Calculated properties

When Sc2CdSnO6 in P-6m2 is calculated with LDA, the computed VBM–CBM gap is 0.0 eV. We ran PBE+SOC on tetragonal titanium(IV) oxide in P4₂/nmc, tetragonal (at the lattice parameters of HfO₂) and found that its computed VBM–CBM gap is 1.8 eV. In the lab, unstrained TiO2 (phase not stated) shows a band gap of 3.2 eV (pure). We ran HSE06@PBE on InBAlN3 in P21 and found that its computed VBM–CBM gap is 3.6 eV. We ran rSCAN on Hf3S5Se in P3m1 and found that its computed VBM–CBM gap is 0.7 eV. Experimentally, Hf3S5Se (alloy, P-3m1) has a band gap of 1.73 eV (300 K, optical absorption edge). We ran PBE on rhombohedral ordered Ge₁.₅Si₁.₅N₄ in R3, rhombohedral and found that its computed VBM–CBM gap is 2.8 eV. We ran HSE06 on a sheet of tungsten(IV) sulfide (strained +1% along both in-plane axes) and found that its computed VBM–CBM gap is 2.3 eV. When cubic Ta₄FeTe₄Se₄ in F-43m, cubic is calculated with r2SCAN (remark: not the ground state), the computed VBM–CBM gap is 0.0 eV. We ran TPSS on orthorhombic ordered W₀.₅Mo₀.₅N in Imm2, orthorhombic ([100] axis strained uniaxially by +2%) and found that its computed VBM–CBM gap is 0.0 eV. We ran HSEsol on monoclinic ordered MnSe₀.₅Te₀.₅ in Cm, monoclinic and found that its computed VBM–CBM gap is 2.3 eV. As measured, MnSe0.5Te0.5 (alloy, P63mc) has a band gap of 2.7 eV (film, UV-visible optical transmission). When 3C-SiC in F-43m is calculated with GW (G₀W₀@PBE), the computed VBM–CBM gap is 2.2 eV. Experimentally, it has a band gap of 2.2 eV (3C, bulk). We ran PW91 on tetragonal indium gold phosphide (InAuP₂) in P-4m2, tetragonal (at the lattice parameters of InGaP₂) and found that its computed VBM–CBM gap is 0.0 eV. We ran TASK on cubic beryllium telluride (BeTe₂) in Pa-3, cubic and found that its computed VBM–CBM gap is 0.3 eV. When tetragonal intermetallic NbNiAl₂ in I-4m2, tetragonal ([100] axis strained uniaxially by +1%) is calculated with PBE, the computed VBM–CBM gap is 0.0 eV. We ran HSE06@PBE on a sheet of Mo₃SSe₃Te₂ (strained -0.5% along both in-plane axes) and found that its computed VBM–CBM gap is 1.9 eV. We ran PBE on orthorhombic WCTe in Cmc2₁, orthorhombic and found that its computed VBM–CBM gap is 0.0 eV. We ran LDA on 1T-platinum(IV) selenide in P-3m1, trigonal (at p = 1.5 GPa) and found that its computed VBM–CBM gap is 0.0 eV. In experiments on PtSe2 (1T, P-3m1), the band gap is 0.62 eV (film, bilayer, scanning tunneling spectroscopy). We ran LDA on orthorhombic copper aluminum silicide (Cu₆AlSi) in Pmm2, orthorhombic and found that its computed VBM–CBM gap is 0.0 eV. We ran PBE on orthorhombic zinc metasilicate in Ibam, orthorhombic (uniaxial ε_[100] = +1.5%, ε_⊥ = 0) and found that its computed VBM–CBM gap is 3.5 eV. When wurtzite magnesium monoxide is calculated with r2SCAN, the computed VBM–CBM gap is 4.2 eV. Experimentally, MgO (Fm-3m) has a band gap of 7.8 eV (direct). We ran WC on CdZnSiO4 in Imma and found that its computed VBM–CBM gap is 1.1 eV. We ran revPBE on tetragonal strontium lanthanum copper oxide (SrLa₂Cu₂O₆) in I4/mmm, tetragonal and found that its computed VBM–CBM gap is 0.0 eV. We ran r²SCAN+D4 on rhombohedral LuAuH₂F₂ in R3m, rhombohedral (remark: doubtful: the gap is so narrow that the bands may be crossed or inverted) and found that its computed VBM–CBM gap is 0.1 eV. We ran LDA on monoclinic ordered In₀.₂₅Al₀.₅Ga₀.₂₅As₀.₇₅Sb₀.₂₅ in Cm, monoclinic (Cm atomic arrangement with 54% mixed pairs) and found that its computed VBM–CBM gap is 0.5 eV. When monoclinic ordered W₀.₅Mo₀.₅S₀.₇₅Se₁.₂₅ in Cm, monoclinic (+1% equibiaxial strain in (100)) is calculated with r²SCAN+rVV10, the computed VBM–CBM gap is 0.8 eV.